First-principles data

Task: estimate the SevenNet-0+D3(BJ) (machine-learned potential) result for In4PSb3 (space group P-4m2).
Answer: volume 32.5 A^3/atom

Task: estimate the SevenNet-0 (machine-learned potential) result for ZrVN2 (space group P4/mmm).
Answer: volume 10.8 A^3/atom

Q: What does PBE+D3(BJ) give for Mg3GeO4 (space group Cmmm)?
A: The volume is 10.6 A^3/atom.

Task: estimate the PET-OMAD-S (machine-learned potential) result for Zr2NbO6 (space group P-3m1).
Answer: volume 10.6 A^3/atom

Experimentally, unstrained SrSnO3 (Pnma) has a volume of 13.07 Å³/atom (diffraction).
Q: What does DFT-PBE give for cubic SrSnO3 (space group Pm-3m) (-2% uniaxial strain along [001])?
A: The volume is 13.7 A^3/atom.

Q: What does PET-OMat-S (machine-learned potential) give for Hf2ZrTiN4 (space group P2/m) (-1.5% biaxial strain in the (001) plane)?
A: The volume is 11.2 A^3/atom.

Q: What does rev-vdW-DF2 give for TiZrC2 (space group R-3m)?
A: The volume is 11.5 A^3/atom.

Q: What does MACE-MPA-0 (machine-learned potential) give for Hf2Si2SeS (space group P4mm)?
A: The volume is 17.3 A^3/atom.

Q: What does PET-OMAD-S (machine-learned potential) give for Ga5AlAs6 (space group P3m1) (+0.8% uniaxial strain along [1-100])?
A: The volume is 22.9 A^3/atom.

Task: estimate the PET-OMAD-S (machine-learned potential) result for IrRhAl6 (space group P-6m2).
Answer: volume 14.3 A^3/atom

Task: estimate the DFT-PBE result for W2AuAl5 (space group P4/mmm) (at 10 GPa).
Answer: volume 14.8 A^3/atom

Task: estimate the DFT (LDA) result for CaTaCo5Ni5 (space group Cmm2).
Answer: volume 12.0 A^3/atom

Experiment gives ZrCl4 (P2/c) at ambient pressure a volume of 27.82 Å³/atom (diffraction).
Q: What does PBE+D2 give for zirconium(IV) chloride (space group P2/c) (at 3 GPa)?
A: The volume is 24.2 A^3/atom.

Q: What does DFT-PBE give for Ga2Al3N5 (space group I-4m2) (at 6 GPa)?
A: The volume is 10.8 A^3/atom.

Task: estimate the PET-OMat-S (machine-learned potential) result for CoCu (space group P3m1) (-0.5% biaxial strain in the (0001) plane).
Answer: volume 11.3 A^3/atom

Q: What does Stillinger-Weber (force field) give for HgZnTe2 (space group R3m) (+2% biaxial strain in the (11-20) plane)?
A: The volume is 31.5 A^3/atom.

Task: estimate the SevenNet-0+D3(BJ) (machine-learned potential) result for Ga4P2AsSb (space group Pmm2).
Answer: volume 22.4 A^3/atom

Q: What does PET-OMAD-S (machine-learned potential) give for ZnCuRh4O8 (space group F-43m)?
A: The volume is 10.9 A^3/atom.

Q: What does rev-vdW-DF2 give for PbSnS2 (space group R-3m)?
A: The volume is 25.5 A^3/atom.

In experiments on Al2Cu (I4/mcm), the volume is 14.96 Å³/atom (diffraction).
Task: estimate the DFT-r2SCAN result for fluorite-type Al2Cu (space group Fm-3m).
Answer: volume 15.8 A^3/atom

Task: estimate the DFT-PBE result for Sr2BiNbO6 (space group Pmm2).
Answer: volume 17.5 A^3/atom

Q: What does DFT-PBE give for Ge2SiC (space group Pmm2) (+1% uniaxial strain along [010])?
A: The volume is 16.4 A^3/atom.

Q: What does MACE-MPA-0 (machine-learned potential) give for lithium bismuthate (space group R-3c)?
A: The volume is 12.5 A^3/atom.

Task: estimate the DFT-PBEsol result for HfMoCN (space group P3m1) (-1% biaxial strain in the (0001) plane).
Answer: volume 10.8 A^3/atom

Task: estimate the DFT (LDA) result for L10 NiPt (remark: doubtful).
Answer: volume 12.4 A^3/atom

Task: estimate the DFT-PBEsol result for PdNi6 (space group Immm) (+1.6% biaxial strain in the (010) plane).
Answer: volume 11.2 A^3/atom

Task: estimate the DFT-PBEsol result for AlB3N2Sb2 (space group R3m).
Answer: volume 13.1 A^3/atom

Task: estimate the DFT-PBE result for LiCu2Zn (space group P4/mmm).
Answer: volume 12.7 A^3/atom

Task: estimate the GFN1-xTB (tight binding) result for GeSi2 (space group P3m1).
Answer: volume 22.7 A^3/atom

Task: estimate the SCAN result for Ga3PAsSb (space group P3m1).
Answer: volume 23.8 A^3/atom

Task: estimate the SevenNet-0 (machine-learned potential) result for Li2TaNbO6 (space group R3).
Answer: volume 11.6 A^3/atom

Q: What does PET-MAD-S 1.6 (machine-learned potential) give for K2NiF4-type Rb2MgF4?
A: The volume is 16.1 A^3/atom.